With DFT (r2SCAN), we obtain for IrCo₅Ti₆ (space group Immm) (-2% uniaxial deformation along [010]) a magnetic moment of 0.45 μB/atom.

With DFT-PBEsol, we obtain for Fe5Ni7 (space group C2/m) a magnetic moment of 1.46 μB/atom.

With TM, we obtain for HgCrO₂ (space group R3̄m) a magnetic moment of 0.61 μB/atom.

Calculations on Cu₂USi₂ (space group I4/mmm) with rVV10 yield a magnetic moment of 0.00 μB/atom. Experimentally, it has a saturation moment per atom of 0.31 μB (single crystal, 4.2 K, magnetisation).

With WC, we obtain for Co₅Zr (space group F4̄3m) a magnetic moment of 1.09 μB/atom.

Calculations on Fe3Co2Al3 (space group R3m) (at 9 GPa) with BEEF-vdW yield a magnetic moment of 0.42 μB/atom.

Calculations on NiMnCoFe (space group P2/m) (cell parameters taken from FeCoPtNi) with DFT (r2SCAN) yield a magnetic moment of 2.24 μB/atom. Experiment gives unstrained NiMnCoFe (fcc, Fm-3m) a saturation moment per atom of 0.19 μB (as-cast, not at 0 K).

With PBEsol+SOC, we obtain for Cu4MnSi2S7 (space group C2) a magnetic moment of 0.36 μB/atom.

With MS2, we obtain for Fe6InSi (space group P-6m2) a magnetic moment of 1.66 μB/atom.

Calculations on RhGdP (space group I4₁md) with PBEsol+U+SOC yield a magnetic moment of 2.37 μB/atom.

With DFT-PBEsol, we obtain for Zn₃Pt₂Ce (space group P6/mmm) (-3% biaxial (0001) strain at constant perpendicular cell length) (remark: doubtful) a magnetic moment of 0.00 μB/atom.

Calculations on UNCl (space group P4/nmm) (+1% uniaxial deformation along [001]) with DFT (r2SCAN) yield a magnetic moment of 0.67 μB/atom.

With hybrid DFT (HSE06), we obtain for MnKFrF₅ (space group Pmmm) (sheared by +5.4% between the [001] and [100] axes) a magnetic moment of 0.00 μB/atom.

Calculations on layered LiCrO2 (space group R-3m) (+1.6% uniaxial strain along [0001]) with DFT (r2SCAN) (remark: not the ground state) yield a magnetic moment of 0.75 μB/atom.

With DFT (r2SCAN), we obtain for Rh₃Mn₂Li (space group P4/mmm) a magnetic moment of 1.27 μB/atom.

Calculations on FeRh2In (space group Pm-3m) with DFT (LDA) yield a magnetic moment of 1.04 μB/atom.

Calculations on ZnRhCa₂O₆ (space group C2/m) with DFT-PBEsol yield a magnetic moment of 0.26 μB/atom.

With hybrid DFT (HSE06), we obtain for CdMn₃O₄ (space group Pmmm) (remark: not the ground state) a magnetic moment of 1.87 μB/atom.

Calculations on Sn3PtNi12 (space group P4/mmm) with DFT-PBEsol yield a magnetic moment of 0.07 μB/atom.

Calculations on In₃AlRh₂Cu₂Fe₄Hf₄ (space group Fmm2) (biaxial ε∥ = +1%, (001) plane) with DFT (r2SCAN) (remark: doubtful) yield a magnetic moment of 0.20 μB/atom.

Calculations on CrMoW₂N₄ (space group P6̄) with DFT-PBEsol yield a magnetic moment of 0.01 μB/atom.

With MS-B86bl, we obtain for FeCoAs (space group F4̄3m) a magnetic moment of 0.39 μB/atom.

With DFT (r2SCAN), we obtain for RuAg₂Co₂ (space group I4mm) (remark: doubtful: it relaxed to a cell whose proportions differ from the given one's by over 8%) a magnetic moment of 1.11 μB/atom.

With HISS, we obtain for InPd₂Mn (space group Fm3̄m) (biaxial ε∥ = +3%, (001) plane) a magnetic moment of 1.20 μB/atom.

With DFT (r2SCAN), we obtain for GaFe₂C (space group P6̄m2) a magnetic moment of 0.00 μB/atom.

Calculations on Pt3RuNi4 (space group Pmm2) with DFT (r2SCAN) yield a magnetic moment of 0.46 μB/atom.

With hybrid DFT (HSE06), we obtain for BiAgPd₃Ni₃ (space group Amm2) (FM ordering) a magnetic moment of 0.36 μB/atom.

With r2SCAN+rVV10, we obtain for MoVSnS₆ (space group P3m1) (1 GPa) a magnetic moment of 0.12 μB/atom.

With DFT-PBEsol, we obtain for MoBaSe₃ (space group P6₃/mmc) (4 GPa) a magnetic moment of 0.24 μB/atom.

With DFT (r2SCAN), we obtain for Ga₂Mn₄GeC (space group P3̄m1) a magnetic moment of 1.49 μB/atom.

With optB88-vdW+SOC, we obtain for FeBe₅ (space group F4̄3m) (-3% uniaxial deformation along [001]) a magnetic moment of 0.22 μB/atom.

Calculations on MnFeHfGe2 (space group I-4m2) with DFT-PBEsol yield a magnetic moment of 0.69 μB/atom.